Computed values

Compound, Space group, System, experiment, Functional, Remark, Result
Mo3ReS8, "Imm2, orthorhombic", (010)-plane biaxial strain: -0.5%, -, PBE+D3(BJ), -, "density of states within about 0.4 eV of the Fermi level 0.237 states/eV per atom; energy relative to the unstrained cell 0.693 meV/atom; mean in-plane stress, positive in tension -1.156 GPa"
InTl4AlSb6, Cm, -, -, PET-OMAD-S (machine-learned potential), -, volume 35 Å³/atom
Mo3SSe3Te2, -, free-standing 2D crystal, -, DFT (LDA), doubtful, ionization energy 5.4 eV
NaCl-type sodium bromide, -, -, "NaBr (Fm-3m): highest zone-centre phonon 135 cm⁻¹ (film, far-infrared transmission)", DFT (PBE), doubtful; without LO-TO splitting, top optical phonon 134 cm-1
In6TeS5, -, "free-standing 2D crystal, -0.75% uniaxial strain along the shortest lattice vector", -, DFT (PBE), doubtful, electron affinity 4.4 eV
FeCu3, P4/mmm, -1.2% biaxial strain in the (001) plane, -, DFT (PBEsol), -, net moment 0.0 μB/atom
B2 RhAl, Pm-3m, -, -, PET-OMAD-S (machine-learned potential), -, volume 13 Å³/atom
La3LuO6, "Pm, monoclinic", -, -, DFT (r2SCAN), -, density 7.337 g/cm³; mean distance to the nearest neighbour 2.314 Å; lattice constant a 6.039 Å; lattice constant b 3.901 Å; lattice constant c 6.607 Å; β of the conventional cell 91.16 °
GaAl2AsSb2, "Imm2, orthorhombic", 1.5 GPa, -, DFT (PBEsol), -, volume 26 Å³/atom
BiSb3Se4Te2, "Pm, monoclinic", (001)-plane biaxial strain: -3%, -, PBE+D3(BJ), -, longest distance from Se to its first shell of neighbours 2.905 Å; strain normal to the (001) plane 3.371 %
Sr2TiNbO6, "P4/mmm, tetragonal", (110)-plane biaxial strain: -2.4%, -, r²SCAN+rVV10, -, theoretical band gap 0.0 eV
SrCa3Zn2N4, Amm2, -0.75% biaxial strain in the (001) plane, -, DFT (r2SCAN), doubtful, hole mass (harmonic mean over directions) 0.814 m_e
TaNbC2, P-3m1, -, -, WC, doubtful: it includes the strain energy of another functional's geometry, energy relative to the P3m1 order 1.591 meV/atom
TaV4Mo, "F-43m, cubic", -, -, PET-OMAD-S (machine-learned potential), without LO-TO splitting, top optical phonon 418 cm-1
NbCo6Ge3Si3, "P6mm, hexagonal", -, -, PET-OMat-S (machine-learned potential), -, volume 12 Å³/atom
Sn2HfGeP4, "Cm, monoclinic", -, -, DFT (PBEsol), -, mean distance from the P site to its first shell of neighbours 2.508 Å